First-principles data

compound; space group; system; method; remark; result; expt.
orthorhombic InO4V; -; +3% biaxial strain in the (001) plane; PET-MAD-S 1.6 (machine-learned potential); -; volume 14 Å³ per atom; unstrained InO4V (Cmcm): volume 13.53 Å³/atom (diffraction)
Co4HfZr; F-43m; -; optB86b-vdW; doubtful: it includes the strain energy of another functional's geometry; heat of formation -0.4 eV/atom; -
CuS2Sc; R-3m; -; GGA-PBEsol; -; elastic constant C44 0.16 GPa; -
B2CaSe4; I4/m; -; MS2; -; hole eff. mass (directional harmonic avg.) 0.783 mₑ; -
GeSnTe2; R-3m; -; r²SCAN; -; "unit-cell parameter a 4.357 Å; cell length c 42.89 Å; crystal density 6.310 g cm⁻³; average nearest-neighbor distance 3.070 Å"; -
GaS; Cmcm; -; AK13; -; hole eff. mass (directional harmonic avg.) 0.706 mₑ; -
Ti4FePd3; P4/mmm; -; SevenNet-0 (machine-learned potential); without LO-TO splitting; highest-frequency Γ mode without LO–TO splitting 255 cm-1; -
Hg3Mg5S7Se; P3m1; -; rSCAN; -; hole eff. mass (directional harmonic avg.) 0.465 mₑ; -